| Compound | Symmetry | Case | Method | Result | expt. |
|---|---|---|---|---|---|
| SnSi5C4Ge2 | P3m1 | - | PET-OMat-S (machine-learned potential) | lowest optical phonon at the zone centre (negative if imaginary) 48.75 cm⁻¹ | - |
| cubic zinc-blende aluminum nitride | - | same cell size and shape as GaN | rev-vdW-DF2 | calculated smallest direct gap 3.276 eV | AlN (F-43m): smallest direct gap = 5.93 eV (film, spectroscopic ellipsometry) |
| LiVP3O10H | C2, No. 5 | - | revPBE | net moment 0.12 μB/atom | - |
| alpha-cristobalite-like carbon dioxide | - | -3.6% (001) biaxial strain, out-of-plane dimension fixed | PET-OMat-S (machine-learned potential) | energy relative to the unstrained cell 25.05 meV/atom; mean in-plane stress, positive in tension -15.47 GPa | - |